Within revPBE+D3, the (0 0 1) surface of tin(IV) sulfide in Fd3̄m (10.5 Å thick film) is found to have an electron affinity of 4.86 eV. Measurements on SnS2 (2H polytype, hexagonal layered, P-3m1) find an electron affinity of 4.16 eV (single crystal, (001) face, 300 K, IPES and XPS secondary electron cut-off).
A two-dimensional structure of BiSbSeTe₂ in C2/m (1-layer-thick film) was studied in PBE+D3(BJ), where its electron affinity equals 4.33 eV.
Within DFT-PBEsol, the (101̄0) surface of wurtzite aluminium phosphide in P6₃mc (16.7 Å thick film) is found to have an electron affinity of 3.94 eV.
A two-dimensional structure of Bi₂OS₂ in P4/nmm (1-layer-thick film) was studied in r2SCAN+D3(BJ), where its electron affinity equals 3.93 eV.